Simulation summary

SiO2 [P6322], neutral O vacancy (site 1 of 2), 36-atom cell | HSEsol | theoretical maximum gap around the Fermi energy: 6.773 eV | theoretical occupied-unoccupied gap: 6.773 eV [measured: undoped SiO2 (quartz, P3121): band gap 9.0 eV (approximate)]
P (phosphorus), sheet | HSE06@PBE | theoretical maximum gap around the Fermi energy: 2.654 eV | theoretical occupied-unoccupied gap: 2.654 eV
MgCdZnO₃ [P3m1, #156] | DFT (PBE) | theoretical maximum gap around the Fermi energy: 1.017 eV | theoretical occupied-unoccupied gap: 1.017 eV
VCoSi [F4̄3m, #216], Pd_Co, 25% Pd substitution | WC | theoretical maximum gap around the Fermi energy: 0.547 eV | theoretical occupied-unoccupied gap: 0.000 eV
GaAs (gallium arsenide) [Cmc2₁, #36], neutral Hᵢ, 32-atom simulation cell, +1% equibiaxial strain parallel to (101̄0) | DFT (PBEsol) | theoretical maximum gap around the Fermi energy: 0.259 eV | theoretical occupied-unoccupied gap: 0.000 eV [measured: undoped GaAs (F-43m): band gap 1.42 eV (300 K, bulk)]
AlBNP [P6̄m2, #187], +1.5% biaxial strain in the (0001) plane, indexed on the ordered cell | HSEsol | theoretical maximum gap around the Fermi energy: 1.187 eV | theoretical occupied-unoccupied gap: 1.187 eV
LiH2N [C2], neutral Li vacancy (4-fold site), 32-atom cell | HSE06 hybrid DFT | theoretical maximum gap around the Fermi energy: 3.783 eV | theoretical occupied-unoccupied gap: 0.128 eV | total spin magnetic moment of the cell: 1 Bohr magnetons | maximum site-projected spin moment: 0.196 Bohr magnetons
alpha-lead fluoride | HSE03 | theoretical maximum gap around the Fermi energy: 5.506 eV | theoretical occupied-unoccupied gap: 5.506 eV [measured: PbF2 (cubic, Fm-3m): band gap 5.0 eV]
CsKHCl [P4mm], neutral Cs vacancy, 32-atom cell | r2SCAN meta-GGA | theoretical maximum gap around the Fermi energy: 3.432 eV | theoretical occupied-unoccupied gap: 0.000 eV
YSc2Al2N5 [R3m], C substituting for N (site 2 of 5), 6.67% C | rSCAN | theoretical maximum gap around the Fermi energy: 0.628 eV | theoretical occupied-unoccupied gap: 0.000 eV
ordered Sc₀.₅Al₀.₅N [P4̄m2, #115], neutral Vac_Al, 32-atom supercell | r2SCANh | theoretical maximum gap around the Fermi energy: 2.204 eV | theoretical occupied-unoccupied gap: 0.827 eV | total spin magnetic moment of the cell: 3 Bohr magnetons | maximum site-projected spin moment: 0.451 Bohr magnetons
Cd8Se5Te3 [Cm] | PBE0@PBE | theoretical maximum gap around the Fermi energy: 1.658 eV | theoretical occupied-unoccupied gap: 1.658 eV
Li₂GeO₃ (lithium metagermanate) [Cmc2₁, #36] | r2SCAN+D3(BJ) | theoretical maximum gap around the Fermi energy: 4.480 eV | theoretical occupied-unoccupied gap: 4.480 eV [measured: optical gap 6.0 eV]
La₂O₃ (lanthanum oxide) [C2/m, #12], Ba_La, biaxial ε∥ = -4.5% on (112̄0), 16.7% Ba | r2SCAN+D3(BJ)-ATM | theoretical maximum gap around the Fermi energy: 3.232 eV | theoretical occupied-unoccupied gap: 0.678 eV [measured: undoped La2O3 (P-3m1): band gap 6.0 eV (indirect, approximate)]
ordered K₂.₅Na₀.₅SbO₄ [P2, #3] | HSE06@PBE | theoretical maximum gap around the Fermi energy: 3.547 eV | theoretical occupied-unoccupied gap: 3.547 eV
ordered In₀.₇₅Ga₀.₂₅Te₀.₂₅Se₀.₇₅ [P3m1, #156] | PBE+D4 | theoretical maximum gap around the Fermi energy: 0.201 eV | theoretical occupied-unoccupied gap: 0.201 eV